| Compound | Symmetry | Case | experiment | Theory | Remark | Result |
|---|---|---|---|---|---|---|
| B2 TiAl | - | - | - | AM05 | without LO-TO splitting | highest-frequency Γ mode without LO–TO splitting 328 cm⁻¹ |
| YScPd2Ga2 | P-3m1, trigonal | - | - | PBEsol | - | cell volume per atom 18 Å³/atom |
| Lu2C3N6 | R-3c, rhombohedral | uniaxial strain ∥ [1-100]: +1.6%, transverse dimensions constant | unstrained Lu2C3N6 (R-3c): highest zone-centre phonon = 2080 cm⁻¹ (infrared) | r2SCAN | without LO-TO splitting | highest-frequency Γ mode without LO–TO splitting 2263 cm⁻¹ |
| B4P3Sb | Amm2, orthorhombic | - | - | GFN1-xTB (tight binding) | without LO-TO splitting | highest-frequency Γ mode without LO–TO splitting 776 cm⁻¹ |
| YZnSbO | P4/nmm, tetragonal | - | - | HSE06 | - | calculated band-gap energy 0.8 eV |
| CuCd2GaSe4 | I-4, tetragonal | - | - | OFR2 | doubtful: the gap is so narrow that the bands may be inverted | harmonic mean of the directional hole effective masses 0.133 m_0 |
| TaN | P-62m | - | TaN (hexagonal): formation enthalpy = -251 kJ/mol (298 K) | r2SCAN+D3(BJ) | - | heat of formation -1.4 eV/atom |
| CaMgAu2Sn | F222, orthorhombic | - | - | PBEsol | - | cell volume per atom 23 Å³/atom |
| ordered BiSeI0.75Cl0.25 | Cm, monoclinic | - | - | rVV10 | - | lowest q = 0 optical phonon frequency ν_opt (minus sign if imaginary) 18.55 cm⁻¹ |
| Nb3Mo5 | Fmmm, orthorhombic | - | - | HSE06 | - | lowest q = 0 optical phonon frequency ν_opt (minus sign if imaginary) 148.9 cm⁻¹ |
| ZrCuIn | P63mc, hexagonal | constrained to the ZrAuIn lattice | - | PBEsol | - | lowest q = 0 optical phonon frequency ν_opt (minus sign if imaginary) 84.68 cm⁻¹ |
| Ca4BiTe2Cl | I4/mmm, tetragonal | - | - | r2SCAN | without LO-TO splitting | highest-frequency Γ mode without LO–TO splitting 186 cm⁻¹ |
| Cs2CaTeS | Ima2, orthorhombic | - | - | OFR2 | - | harmonic mean of the directional hole effective masses 1.108 m_0 |
| HfTiNi6 | P-6m2 | - | - | LDA | doubtful: the average over energy may be far from the value at the Fermi level itself, and can even change the other way | electronic DOS in a window of about ±0.2 eV centered on the Fermi energy 0.310 states/eV per atom |
| L12 VIr3 | - | - | - | optB88-vdW | without LO-TO splitting | highest-frequency Γ mode without LO–TO splitting 176 cm⁻¹ |
| SiZrCN | R3m, rhombohedral | - | - | PBEsol | - | cell volume per atom 10 Å³/atom |